ordered RbPbAs₀.₅P₀.₅ (R3m, No. 160) by GGA-PBEsol → formation energy per atom -0.3 eV per atom
HfSnS₂Te₂ (Imma, No. 74), +1.2% isotropic strain within the (001) plane by r2SCAN meta-GGA → a-axis length 7.942 Å, b-axis lattice constant 8.176 Å, length of lattice vector c 10.50 Å, density 6.005 g/cm3, ⟨dNN⟩ 2.661 Å, shortest bond length from Te to its first coordination sphere 2.895 Å
C₂₂H₂₄S₂ (P1̄, No. 2), under 2 GPa by HSE06+D3 → a-axis length 4.280 Å, b-axis lattice constant 7.610 Å, length of lattice vector c 12.26 Å, density 1.478 g/cm3, ⟨dNN⟩ 1.164 Å, shortest bond length from S to its first coordination sphere 1.717 Å
K2PdS2 (Pbam) by HSE06 hybrid DFT → computed direct gap Eg,dir 2.727 eV
ordered HfPtS₁.₅Se₂.₅ (P3m1, No. 156) by HSE06+D3 → atomic volume 23 A^3/atom
SiSSe (P21/c), +2% uniaxial strain along [001], other dimensions held by GLLB-SC → computed E_gap 4.9 eV
PbHg₂Zn₂Se₅ (R3m, No. 160) by r2SCAN+rVV10 (remark: doubtful: the gap is so narrow that the bands may be inverted) → effective mass of electrons 0.06 m_e
CaBAsO₅ (P3₁21, No. 152) by LAK (remark: doubtful) → hole effective mass (harmonic mean over directions) 1.472 m_e
MnGeSe₄ (P2/m, No. 10), nonmagnetic calculation by v2-sregTM → DOS within ~0.4 eV of EF 0.934 states/eV per atom
Mn₂Co₃In (P3̄m1, No. 164) by r2SCAN meta-GGA (remark: doubtful: it includes the strain energy of another functional's geometry) → formation energy per atom 0.0 eV per atom
CSe₂ (Pbcn, No. 60) by HSE06+D3 (remark: doubtful) → effective mass of electrons 1.25 m_e
Ag₄Mg₅Tl (P4/mmm, No. 123) by vdW-DF3-opt2 → DOS within ~0.2 eV of EF 0.287 states/eV per atom
Co₃CuInBi (P3m1, No. 156) by r2SCAN meta-GGA → DOS within ~0.2 eV of EF 0.728 states/eV per atom, spin polarisation of the electronic states near the Fermi level -42.29 %, max. atomic spin moment ms 1.137 μ_B
ZrS2I2 (P-1), +1.5% biaxial strain in the (001) plane, other dimensions held by ωB97X → computed direct gap Eg,dir 6.867 eV
B2 TiIr, under 8 GPa by r2SCAN+rVV10 → atomic volume 14 A^3/atom; vs experiment: TiIr (P4/mmm) at ambient pressure: volume = 14.74 Å³/atom (diffraction)
GdPt3Ge (P4mm) by HISS → frequency of the lowest Γ-point optical mode (negative values denote imaginary frequencies) 71.88 1/cm
WNbRu₄Co₂ (Pmm2, No. 25) by SevenNet-0 (machine-learned potential) → K0 241 GPa
Cs₂NaScCl₆ double perovskite, -1% isotropic strain within the (001) plane by rSCAN → energy relative to the unstrained structure 1.710 meV per atom, mean in-plane stress (negative in compression) -0.573 GPa
ScInPbCl₆ (P312, No. 149) by SevenNet-l3i5 (machine-learned potential) → G_VRH 4.24 GPa, polycrystalline Young's modulus (Hill) 11.59 GPa, C11 26.17 GPa, C12 18.88 GPa, C13 9.88 GPa, C33 13.89 GPa
NaCdSi (P4/nmm, No. 129) by r2SCAN meta-GGA → density 3.960 g/cm3, ⟨dNN⟩ 2.866 Å, a-axis length 4.268 Å, length of lattice vector c 7.528 Å, Cd-site bond length averaged over the 4 nearest neighbours 2.760 Å
InSb (Cmcm), +1% biaxial strain in the (100) plane by MS-PBEl (remark: doubtful: the cells may differ in a second way, such as a distortion that only some of them made, so their differences needn't come from the stated change) → DOS within ~0.4 eV of EF 0.408 states/eV per atom, energy relative to the unstrained structure 3.533 meV per atom
FeSbTe (P2₁/c, No. 14), uniaxial [100] strain of +0.75% by HLE17 → computed E_gap 0.3 eV
Zr₄CrFe₃ (P4/mmm, No. 123), constrained to the Ti₄CrFe₃ lattice by GGA-PBEsol → ⟨dNN⟩ 2.540 Å, Zr-site bond length averaged over the 8 nearest neighbours 2.546 Å
CrRhF6 (P-31c), on the lattice of CuRhF6 by GGA-PBEsol → max. atomic spin moment ms 2.737 μ_B